When RuPdSi4 in R-3m is calculated with r2SCAN, the formation energy is -0.25 eV/atom.
When HMnOI in Cmc21 is calculated with SevenNet-l3i5 (machine-learned potential), the shear modulus (Hill average) is 15.49 GPa, the Young's modulus (Hill average) is 38.89 GPa, the highest zone-centre vibration of the computed cell is 3448 cm⁻¹, the Poisson's ratio (Hill average) is 0.255, the longitudinal speed of sound in a polycrystal is 3.159 km/s and the transverse speed of sound in a polycrystal is 1.810 km/s.
When RhAgNiAl5 in #156 (under an applied pressure of 2 GPa) is calculated with mBEEF, the density of states within about 0.2 eV of the Fermi level is 0.222 states/eV per atom.
When Ba2TiSnO6 in #123 is calculated with PBEsol, the density is 6.713 g/cm³, the mean distance to the nearest neighbour is 2.160 Å, the lattice constant a is 4.056 Å, the lattice constant c is 8.076 Å and the mean distance from the Ti site to its 6 nearest neighbours is 1.999 Å.
We ran LDA on Cd2HgZnS4 in #6 and found that its mean electron effective mass is 0.10 m_e.
We ran r2SCAN on AgCuZn4 in #12 and found that its shortest distance from Zn to its first shell of neighbours is 2.586 Å and its longest distance from Zn to its first shell of neighbours is 3.058 Å.
Experimentally, C14H14N4O6 (P-1) has a = 3.671, b = 7.603, c = 12.478 Å (single crystal, 100 K, single-crystal X-ray diffraction, on the paper's own axes). We ran r2SCAN+D3(BJ) on C14H14N4O6 in #2 and found that its lattice constant b is 7.405 Å, its lattice constant c is 12.36 Å, its density is 1.685 g/cm³, its mean distance to the nearest neighbour is 1.135 Å and its shortest distance from H to its first shell of neighbours is 1.017 Å.
In experiments on unstrained Al2O3 (C2/m), the volume is 9.37 Å³/atom (diffraction). We ran BEEF-vdW on theta-Al2O3 in #12 (+1.2% uniaxial strain parallel to [100]) and found that its volume is 9.7 Å³/atom.
We ran PET-MAD-S 1.6+D3(BJ) (machine-learned potential) on Cs2InBiBr6 in #225 and found that its volume is 39.6 Å³/atom.
We ran r2SCAN on an atomically thin sheet of TiSn3Se8 (in-plane uniaxial ε = +0.75%, ⊥ shortest lattice translation) and found that its energy relative to the unstrained cell is 0.472 meV/atom and its uniaxial stress, positive in tension is 0.442 N/m.
We ran PBEsol on CoPt5Zn4 in #123 and found that its net magnetic moment is 0.24 μB/atom.
We ran SCAN+rVV10 on Cd3PtGa3Ge2 in P-62m and found that its volume is 18.6 Å³/atom.
When Ta4FeCu3 in #123 (fixed Zr4FeCu3 cell) is calculated with r2SCAN, the elastic constant C13 is 85.41 GPa, the elastic constant C33 is 109.5 GPa, the elastic constant C44 is 19.29 GPa, the largest spin moment on one atom is 2.302 μB, the Poisson's ratio (Hill average) is 0.417 and the longitudinal speed of sound in a polycrystal is 3.147 km/s.
When Ba2CoNaN in #123 is calculated with PBEsol, the calculated band gap is 0.00 eV.
We ran rVV10 on C14H16N2O6 in P-1 (at 2 GPa) and found that its lowest optical phonon at the zone centre (negative if imaginary) is 67.33 cm⁻¹.
We ran HSE06 on Ga2SiO5 in #62 (under an applied pressure of 9 GPa) and found that its calculated smallest direct gap is 5.946 eV.
When TiRhCu2 in #139 is calculated with MACE-MPA-0 (machine-learned potential), the shear modulus (Hill average) is 69.97 GPa, the Young's modulus (Hill average) is 186.9 GPa, the elastic constant C11 is 248.1 GPa, the elastic constant C12 is 200.0 GPa, the elastic constant C13 is 138.8 GPa and the elastic constant C33 is 256.6 GPa.
We ran r2SCAN on W2MoCo2Ni7 in #12 ((010) in-plane biaxial strain of -1.5%) and found that its density of states within about 0.4 eV of the Fermi level is 0.959 states/eV per atom, its energy relative to the unstrained cell is 6.891 meV/atom and its mean in-plane stress, positive in tension is -6.404 GPa.
When Rh6CoNiAl8 in #139 (+3% (001) biaxial strain, out-of-plane dimension fixed) is calculated with PBEsol, the density of states within about 0.4 eV of the Fermi level is 0.410 states/eV per atom, the energy relative to the unstrained cell is 30.89 meV/atom and the mean in-plane stress, positive in tension is 12.08 GPa.
When TiCo6Ge5 in #65 is calculated with SevenNet-l3i5 (machine-learned potential) (remark: doubtful: it relaxed to a cell whose proportions differ from the given one's by over 8%), the shear modulus (Hill average) is 36.55 GPa, the Young's modulus (Hill average) is 103.2 GPa, the Poisson's ratio (Hill average) is 0.411, the longitudinal speed of sound in a polycrystal is 5.330 km/s, the transverse speed of sound in a polycrystal is 2.067 km/s and the elastic Debye temperature is 301.7 K.
Experimentally, unstrained KAlSiO4 (P63) has a volume of 14.32 Å³/atom (diffraction). When KAlSiO4 in #82 ((001) in-plane biaxial strain of -1.5%) is calculated with LDA, the volume is 14.5 Å³/atom.
When CaGa4O7 in #15 (applied [100]–[010] shear of +4.5%) is calculated with GFN1-xTB (tight binding), the energy relative to the unstrained cell is 1.986 meV/atom and the shear stress is 1.068 GPa.
We ran rMS-RPBEl on Hf4C3S in #65 and found that its density of states within about 0.2 eV of the Fermi level is 0.226 states/eV per atom.
When TaPt4Ni4 in I4/mmm is calculated with TM (remark: doubtful: it includes the strain energy of another functional's geometry), the formation energy is -0.26 eV/atom.